Ba2ZnP2 (Ibam) by rev-vdW-DF2 -> atomic volume 28.1 Å³/atom
La2NiO6Ti (R-3, no. 148) by r2SCAN+U -> atomic volume 12.1 Å³/atom
YInSe2 (R-3m) by r2SCAN+rVV10 -> atomic volume 28.0 Å³/atom
GdMgAu2 (P63/mmc) by PBE -> atomic volume 22.0 Å³/atom
CuFe2Ge2N5 (C2, no. 5) by r2SCAN -> atomic volume 11.2 Å³/atom
K2AlCl4F (P4/mmm) by r2SCAN+rVV10 -> atomic volume 24.0 Å³/atom
Mg2Th (I4/mmm, no. 139) by r2SCAN -> atomic volume 26.4 Å³/atom; vs lab value: Mg2Th (Fd-3m): volume 26.23 Å³/atom (diffraction)
Ba3Fe3La2O12 (P1, no. 1) by r2SCAN+U -> atomic volume 14.7 Å³/atom
C40 niobium disilicide by PBE -> atomic volume 14.7 Å³/atom; vs lab value: volume 14.60 Å³/atom (diffraction)
Al2Mn (I4/mmm, no. 139), spin-restricted by r2SCAN -> atomic volume 12.9 Å³/atom
nickel disulfide (Pnnm, no. 58) by r2SCAN -> atomic volume 15.6 Å³/atom; vs lab value: NiS2 (Pa-3): volume 15.33 Å³/atom (diffraction)
Na4HgAs2 (R-3m) by r2SCAN -> atomic volume 28.1 Å³/atom